Computed values

Mn2Pd5Sn [No. 55] | r2SCAN meta-GGA | maximum local moment m_max: 4.24 μB | saturation magnetization: 0.00 T | absolute value of the spin polarization at EF: 0.00 % | lowest energy among non-FM spin configurations, referenced to FM: -5 meV per magnetic atom
MgGa2GeN4 [No. 121] | DD-r²SCANH with spin-orbit coupling | lowest direct band-to-band transition energy minus band gap in DD-r2SCANH: 0.00 eV
TiCrTc2 [Fm-3m] | r2SCAN meta-GGA | calculated density: 8.93 g/cm^3 | energy above the convex hull of competing phases: 88 meV/atom | atomization energy per atom: 5.40 eV atom⁻¹ | N(EF): 0.43 per eV per atom
Ag4Cd4Ga3AlTe6Se6 [No. 3] | r2SCAN meta-GGA | mean atomic volume: 29.0 Å³ per atom
Ag6Mg3Ge4O12 [No. 12] | r2SCAN meta-GGA | mean atomic volume: 12.0 Å³ per atom
Hg2MoO4 [No. 13] | r²SCAN with independent particles and HSE06's gap, at long wavelengths | long-wavelength birefringence in the independent-particle approximation: 0.278 | static refractive index in the independent-particle approximation: 2.02
cubic Li2S | r2SCAN meta-GGA | formation energy per atom: -1.51 eV atom⁻¹; vs observed: formation enthalpy -1.52 eV/atom (298 K, thermochemical tables)
Ca2Hf3O8 [No. 166] | r2SCAN meta-GGA | mean atomic volume: 14.2 Å³ per atom
Y4ZnS3 [No. 139] | r2SCAN meta-GGA | mean atomic volume: 22.1 Å³ per atom
LiAgCl2 [No. 166], wavelength: 193, thickness: 2000, diameter: 80, bias: 5, gap: HSE06, bands: semilocal | a photodiode's simulation (drift-diffusion, with HSE06's gap and AMSET on r²SCAN's bands) | bandwidth (BW) as a photodiode: 2.02 GHz | quantum efficiency under 193 nm illumination: 100 % | bandwidth-efficiency product: 2.02 GHz | photodiode saturation current density: 182.2 A/cm²
Sc2WB6(10-12) slab [No. 194] | r2SCAN meta-GGA | surface energy σ: 3.10 J/m²
Ag5Mn4Ga5CrTe15 [No. 8] | HSE06 hybrid DFT | calculated energy gap: 1.04 eV
Ti4CO3 [No. 221] | r2SCAN meta-GGA | intermediate principal plasma energy normalized to the largest: 1 | flat-surface solar absorptance: 23 % | visible light transmittance of a film 10 nm thick: 47 % | −ε1/ε2 at 633 nm: 2.15 | reflectivity at 633 nm: 81 % | reflectance contrast between polarisations at 633 nm: 0 points
K2Cd3Te4 [No. 62] | r²SCAN+rVV10 | calculated energy gap: 2.03 eV; vs observed: K2Cd3Te4 (phase not stated): band gap 2.26 eV
RbAg3Au2 [No. 191] | r2SCAN meta-GGA | calculated energy gap: 0.00 eV
Y4CoN5 [No. 71] | r2SCAN meta-GGA | formation energy per atom: -1.54 eV atom⁻¹
Mg2NbO2F3 [Pmn21], temperature: 300 | r2SCAN meta-GGA | κL along the highest-κ direction at 300 K (r2SCAN, BTE): 24.66 W/m·K | isotopically pure average lattice thermal conductivity at 300 K (r2SCAN, BTE): 14.82 W/m·K | 4-phonon to total scattering rate ratio for heat-carrying modes (phonon BTE, r2SCAN, 300 K): 5.6 % | phonon mean free path at which the normalized cumulative κL reaches 0.5 (BTE with r2SCAN, T = 300 K): 23.0 nm | κ_lat along the a axis at 300 K from the phonon Boltzmann equation in r2SCAN: 24.66 W/m·K | lattice contribution to the thermal conductivity along b at 300 K (Boltzmann transport, r2SCAN meta-GGA): 4.10 W/m·K
PdAu2Si2Se6 [No. 55], temperature: 300 | r²SCAN+rVV10 | c-axis κ_lat at 300 K from first-principles Boltzmann transport (r²SCAN): 3.55 W/m·K
NdWN3 [Pna21] | r2SCAN meta-GGA (remark: 4f moments left out) | total magnetic moment per atom: 0.00 μB/atom
Y2CF2 [P63mc] | HSE06 hybrid DFT | calculated energy gap: 1.63 eV
Tb2Pd2O7 [Fd-3m] | HSE06 hybrid DFT (remark: 4f levels left out) | calculated energy gap: 2.59 eV
Mg2GeTe4 [No. 121] | r²SCAN with the gap of HSE06, with independent particles | Im(ñ) of the film at 248 nm: 1.69 | film refractive index at 248 nm: 3.08
AuSbTe [No. 15], temperature: 300 | derived from AMSET without the carriers' screening of phonons (r²SCAN's bands fitted to HSE06's, with spin-orbit coupling), and from the phonons' Boltzmann equation (r²SCAN+rVV10) | n-type zT_max at 600 K with κ_lat extrapolated from 300 K: 2.59
CuZnTiO4 [No. 74] | HSE06, on the structure from r²SCAN, of the electrons alone, at long wavelengths | real part of the refractive index: 2.160 | birefringence δ: 0.175